Calculated properties

DFT (PBEsol) predicts that cubic Na₂Cd₃Te₄ in P4̄3m, cubic (remark: doubtful) has a mean electronic relative permittivity of 7.484.
WC predicts that tetragonal ordered Sc₀.₅In₀.₅N in P4/mmm, tetragonal has a mean electron effective mass of 0.10 m_e.
PET-OMAD-S (machine-learned potential) gives tetragonal RbGeBr₂I in P4/mmm, tetragonal (remark: without LO-TO splitting) a highest zone-center phonon frequency of 75 cm-1.
DFT (PBEsol) gives trigonal IrPt in P3̄m1, trigonal a volume of 14.6 Å³/atom.
DFT (PBE) gives tetragonal Pb₂HfTiO₆ in P4mm, tetragonal a lattice constant a of 4.029 Å, a lattice constant c of 8.513 Å, a density of 8.853 g/cm³, a mean distance to the nearest neighbour of 2.078 Å, a shortest distance from O to its first shell of neighbours of 1.788 Å and a longest distance from O to its first shell of neighbours of 2.059 Å.
r2SCAN+rVV10 gives Pt2CuAl in P4/mmm (+2.4% uniaxial strain along [001]) (remark: doubtful) a mean Fermi velocity of 5.864 10⁵ m/s.
DFT-LDA predicts that tetragonal NiCu₂Li in P4/mmm, tetragonal has a lowest optical phonon at the zone centre (negative if imaginary) of 178.8 cm⁻¹.
PET-MAD-S 1.6+D3(BJ) (machine-learned potential) predicts that rhombohedral Sc₂YAl₂N₅ in R3̄m, rhombohedral (remark: without LO-TO splitting) has a highest zone-center phonon frequency of 745 cm-1.
DFT (PBE) predicts that trigonal Sn₂PbSeTe₂ in P3m1, trigonal has a lowest optical phonon at the zone centre (negative if imaginary) of 11.95 cm⁻¹.
PET-MAD-S 1.6 (machine-learned potential) predicts that tetragonal MgPbO₂ in P4mm, tetragonal (at 3 GPa) (remark: doubtful: it relaxed to a cell whose proportions differ from the given one's by over 8%) has a volume of 16.2 Å³/atom.
BLYP gives trigonal SnGe₇Si₄ in P3m1, trigonal (+1% biaxial strain in the (0001) plane) an energy relative to the unstrained cell of 2.120 meV/atom and a mean in-plane stress, positive in tension of 1.325 GPa.
PBE+D3(BJ) gives B1 LuSe a volume of 21.6 Å³/atom. When it is measured, the volume is 21.67 Å³/atom (diffraction).
SevenNet-l3i5 (machine-learned potential) predicts that tetragonal ordered Ag₂Sb₀.₇₅As₀.₂₅ in P4mm, tetragonal (remark: without LO-TO splitting) has a highest zone-center phonon frequency of 134 cm-1.
vdW-DF-C09 gives Ru2CoNi2Si10 in R3m a density of states within about 0.4 eV of the Fermi level of 0.350 states/eV per atom.
DFT (PBEsol) predicts that cubic Sr₂ScReO₆ in Fm3̄m, cubic (+2.25% biaxial strain in the (001) plane) has a density of states within about 0.2 eV of the Fermi level of 0.433 states/eV per atom, an energy relative to the unstrained cell of 13.71 meV/atom and a mean in-plane stress, positive in tension of 7.500 GPa.
PBEsol+U predicts that Sr2TiMnO6 in Fm-3m (remark: not the ground state) has a largest spin moment on one atom of 2.632 μB.
PET-OMat-S (machine-learned potential) gives monoclinic Zr₂TiN₃ in C2/m, monoclinic (C2/m order with 50% unlike pairs) an energy relative to the C2/m order with 44% unlike pairs of 3.963 meV/atom.
PBE+D4 predicts that CuS in P42/mmc (+3% uniaxial strain along [110]) has a density of states within about 0.2 eV of the Fermi level of 0.385 states/eV per atom, a mean Fermi velocity of 6.262 10⁵ m/s, an energy relative to the unstrained cell of -0.186 meV/atom and a uniaxial stress, positive in tension of -0.080 GPa.
DFT (r2SCAN) gives BaInBO3F2 in P-62c a shear modulus (Hill average) of 33.17 GPa, a Young's modulus (Hill average) of 86.07 GPa, an elastic constant C11 of 138.4 GPa, an elastic constant C12 of 82.37 GPa and an elastic constant C13 of 33.84 GPa.
DFT (PBEsol) gives orthorhombic WTi₃O₈ in C222, orthorhombic (-1.5% biaxial strain in the (010) plane) a net magnetic moment of 0.12 μB/atom.
DFT (PBEsol) gives orthorhombic BeZn₂S₂Se in Imm2, orthorhombic a lowest optical phonon at the zone centre (negative if imaginary) of 83.24 cm⁻¹, a mean electronic relative permittivity of 6.175 and a long-wavelength refractive index (mean over directions) of 2.485.
GFN1-xTB (tight binding) predicts that trigonal B₂NP in P3m1, trigonal (at 6 GPa) has a density of states within about 0.4 eV of the Fermi level of 0.196 states/eV per atom.
DFT (PBE) predicts that hexagonal Sc₂H₃P₃O₉ in P6₃/m, hexagonal (+1.2% biaxial strain in the (0001) plane) has an energy relative to the unstrained cell of 0.383 meV/atom and a mean in-plane stress, positive in tension of 0.399 GPa.
DFT (PBE) gives an isolated sheet of VWS₂Se₂ (on the lattice of NbWS2Se2) a density of states within about 0.2 eV of the Fermi level of 0.526 states/eV per atom.
DFT (PBE) gives orthorhombic Na₂SeO₄ in Fddd, orthorhombic a lattice constant a of 6.194 Å, a lattice constant b of 10.35 Å, a lattice constant c of 12.77 Å, a density of 3.065 g/cm³, a mean distance to the nearest neighbour of 1.873 Å and a shortest distance from O to its first shell of neighbours of 1.676 Å. Measurements on it find a = 6.099, b = 10.163, c = 12.59 Å (diffraction, on the paper's own axes) and a density of 3.213 g/cm³ (orthorhombic).
DFT (PBE) predicts that rhombohedral Hg₆ZnSeTe₆ in R3m, rhombohedral (+2% biaxial strain in the (0001) plane) has a lattice constant a of 4.720 Å, a lattice constant c of 78.17 Å, a density of 6.982 g/cm³, a mean distance to the nearest neighbour of 2.817 Å, a shortest distance from Te to its first shell of neighbours of 2.679 Å and a longest distance from Te to its first shell of neighbours of 2.891 Å.
DFT (PBEsol) gives hexagonal perovskite RbNiCl₃ (-3% biaxial strain in the (0001) plane) a lowest optical phonon at the zone centre (negative if imaginary) of 44.67 cm⁻¹.
DFT (PBE) gives tetragonal Ti₂RuCu in P4mm, tetragonal a density of states within about 0.2 eV of the Fermi level of 0.917 states/eV per atom and a mean Fermi velocity of 2.768 10⁵ m/s.
DFT-LDA gives tetragonal Cr₂Tl in I4/mmm, tetragonal (+0.5% uniaxial strain along [001]) (remark: without LO-TO splitting) a highest zone-center phonon frequency of 340 cm-1.
vdW-DF predicts that an isolated sheet of BaSb₂Te₄ has a calculated band gap of 0.84 eV.
GFN1-xTB (tight binding) gives rhombohedral In₅B₂N₇ in R3m, rhombohedral a volume of 14.0 Å³/atom.
optB88-vdW gives hexagonal ZrSiC₂ in P6₃mc, hexagonal (-3% biaxial strain in the (0001) plane, other dimensions held) a mean electron effective mass of 0.46 m_e.